First-principles data

With sX-LDA, we obtain for ordered Si0.5Ge0.25Sn0.25 (Cm, #8) a calculated bandgap of 0.00 eV.
With PET-OMat-S (machine-learned potential), we obtain for ordered Mg0.25Zn0.75SiAs2 (P1, #1) (remark: without LO-TO splitting) an ω_max(Γ) of 396 cm⁻¹.
With DFT (PBEsol), we obtain for infinite-layer CaCuO2 (+2% isotropic strain within the (100) plane) (remark: without LO-TO splitting) an ω_max(Γ) of 637 cm⁻¹. When CaCuO2 (infinite-layer, P4/mmm) is measured, the highest zone-centre phonon is 573 cm⁻¹ (film, 300 K, infrared reflectivity).
Calculations on Ta3TiV2C6 (P3m1, #156) with r²SCAN+SOC yield a near-Fermi-level density of states (DOS, window half-width ≈ 0.4 eV) of 0.389 states/eV per atom.
With MS2, we obtain for NaSnAs (R3m, #160) a cell volume per atom of 27.2 Å³ per atom.
With DFT (PBEsol), we obtain for YZrCd2 (P4/mmm, #123) a near-Fermi-level density of states (DOS, window half-width ≈ 0.4 eV) of 0.933 states/eV per atom and a frequency of the highest optical mode at Γ in the computed cell of 179.2 cm⁻¹.
Calculations on AlB4N5 (I-4m2, #119) with r2SCAN meta-GGA yield a hole eff. mass (directional harmonic avg.) of 0.936 m_0.
Calculations on NiGeO3 (R3c, #161) with rigid-ion Morse (force field) (remark: not the ground state) yield a single-crystal elastic constant C44 of 115.8 GPa, a ν_VRH of 0.276, an isotropic aggregate VP of 8.013 km/s, an isotropic aggregate VS of 4.457 km/s and a Debye temperature from elastic constants of 698.1 K.
With r2SCAN meta-GGA, we obtain for spinel Ni2GeO4 (+2% isotropic strain within the (001) plane) a min. optical phonon freq. at Γ (imag. as negative) of 151.9 cm⁻¹.
With PET-OMat-S (machine-learned potential), we obtain for MoB2 (P63/mmc, #194) a single-crystal elastic constant C44 of 213.3 GPa, a ν_VRH of 0.216, an isotropic aggregate VP of 9.185 km/s, an isotropic aggregate VS of 5.529 km/s and a Debye temperature from elastic constants of 868.8 K. Experiment gives MoB2 (phase not stated) a Debye temperature of 534 K (calorimetric, low-temperature heat capacity).
Calculations on CuNCO (Cmcm, #63) with rev-vdW-DF2 yield a bulk modulus K of 22 GPa.
With r²SCAN+D3(BJ), we obtain for BaPbI (R-3m, #166) (remark: without LO-TO splitting) an ω_max(Γ) of 119 cm⁻¹.
Calculations on C11b Ti2Pd ((100) in-plane biaxial strain of -4.5%, no out-of-plane cell relaxation) with r2SCAN meta-GGA (remark: without LO-TO splitting) yield an ω_max(Γ) of 357 cm⁻¹.
Calculations on SrLa2Zn3 (P4/mmm, #123) with DFT (PBEsol) (remark: without LO-TO splitting) yield an ω_max(Γ) of 129 cm⁻¹.
With RPA@r²SCAN, we obtain for Fe4ZrSi3 (P4/mmm, #123) a ΔEf of -0.35 eV per atom.
With DFT (PBEsol), we obtain for Ru3Ir (Pmm2) (on the lattice of Ru3Ni) a near-Fermi-level density of states (DOS, window half-width ≈ 0.2 eV) of 0.708 states/eV per atom, an average vF of 6.469 10⁵ m/s, an isotropically averaged Drude plasma energy of 8.682 eV and an orientation-averaged ρλ product of 4.819 10⁻¹⁶ Ω m².